- PbGe3Te4 (space group #221): r2SCAN mean atomic volume 29.0 A^3/atom
- Pb4SbAsBr2 (space group #119): AM05 mean atomic volume 31.9 A^3/atom
- PbCdSn2Se4 (space group I4/mmm): AM05 mean atomic volume 26.6 A^3/atom
- NaBeAs (space group #194), +2% equibiaxial strain in (10-10): LDA mean atomic volume 18.3 A^3/atom; vs lab value: unstrained NaBeAs (P63/mmc): volume = 18.85 Å³/atom (diffraction)
- Cu2ZnGeS2Te2 (space group C2), +1.2% biaxial strain in the (001) plane: PBEsol+D3(BJ) mean atomic volume 21.8 A^3/atom
- Hf2NbMo3 (space group #166), -1% equibiaxial strain in (0001): r2SCAN mean atomic volume 18.2 A^3/atom
- Cr3Ir (space group #71): MACE-MPA-0 (machine-learned potential) mean atomic volume 12.5 A^3/atom; vs lab value: Cr3Ir (Pm-3n): volume = 12.71 Å³/atom (diffraction)
- WPtCu (space group #107): PET-OMat-S (machine-learned potential) mean atomic volume 14.5 A^3/atom
- Sr2AuAsO6 (space group #12), +1.5% equibiaxial strain in (010): HSE06 mean atomic volume 13.4 A^3/atom
- PbTe (space group #194), +2% strain applied along the [0001] axis: MACE-MPA-0 (machine-learned potential) mean atomic volume 36.0 A^3/atom; vs lab value: unstrained PbTe (Fm-3m): volume = 33.90 Å³/atom (diffraction)
- C14H14N4O6 (space group P-1), at 3 GPa: rVV10 mean atomic volume 7.9 A^3/atom; vs lab value: C14H14N4O6 (P-1) at ambient pressure: volume = 8.87 Å³/atom (100 K, diffraction)
- La2Au6Al (space group #164), +1.6% strain applied along the [0001] axis: r2SCAN mean atomic volume 21.7 A^3/atom
- C6H11AuCl2S3 (space group P212121): PET-OMat-S+D3(BJ) (machine-learned potential) mean atomic volume 12.1 A^3/atom; vs lab value: volume = 12.47 Å³/atom (173 K, diffraction)
- BeCd3Se2Te2 (space group Pmm2): rSCAN mean atomic volume 28.7 A^3/atom
- ZrSi5N8 (space group #82): PET-OMAD-S (machine-learned potential) mean atomic volume 10.6 A^3/atom
- Kr (space group Fm-3m): PET-MAD-S 1.6+D3(BJ) (machine-learned potential) mean atomic volume 47.2 A^3/atom
- Sb2Se2Te (space group R-3m), -2% uniaxial strain along [11-20]: MACE-MPA-0+D3(BJ) (machine-learned potential) mean atomic volume 27.7 A^3/atom; vs lab value: unstrained Sb2Se2Te (R3m): volume = 28.79 Å³/atom (diffraction)
- ZrNbCu2Sn4 (space group #8), under an applied pressure of 4 GPa: PET-OMAD-S (machine-learned potential) mean atomic volume 18.2 A^3/atom
- SnGeTe2 (space group R-3m): mBEEF mean atomic volume 28.7 A^3/atom
- PtNi6Cu (space group P4/mmm): r2SCAN+rVV10 mean atomic volume 11.2 A^3/atom
- antiperovskite Ba3SnO (space group Pm-3m): rSCAN mean atomic volume 32.6 A^3/atom; vs lab value: volume = 32.34 Å³/atom (diffraction)
- Pd3Ag2 (space group #123), +2% equibiaxial strain in (001): HSEsol mean atomic volume 15.5 A^3/atom
- Sc2SnGeO5 (space group #156): r2SCAN+rVV10 mean atomic volume 13.4 A^3/atom
- ordered HgSe0.5Te0.5 (space group #121): PBEsol mean atomic volume 31.7 A^3/atom
- 3R-TaS2 (space group R3m): BEEF-vdW mean atomic volume 21.1 A^3/atom; vs lab value: TaS2 (Fmm2): volume = 35.06 Å³/atom (diffraction)
- MgHg5S2Te4 (space group #156), +2.4% equibiaxial strain in (0001): r2SCAN mean atomic volume 32.9 A^3/atom
- ordered CdSe0.2Te0.8 (space group #82): r2SCAN mean atomic volume 33.9 A^3/atom
- ordered Ge0.5Si0.5O2 (space group #8), Cm chemical order, 75% hetero-pairs: r2SCAN mean atomic volume 18.5 A^3/atom
- TaNb2VN4 (space group #25), +1% equibiaxial strain in (001): r2SCAN+rVV10 mean atomic volume 10.5 A^3/atom
- ScNb3C2P2 (space group P3m1), +0.5% uniaxial strain along [1-100]: HISS mean atomic volume 13.7 A^3/atom
- LaCrC2 (space group #38), under an applied pressure of 2 GPa: OFR2 mean atomic volume 14.2 A^3/atom
- Ce2CoNiN (space group #123): WC mean atomic volume 16.9 A^3/atom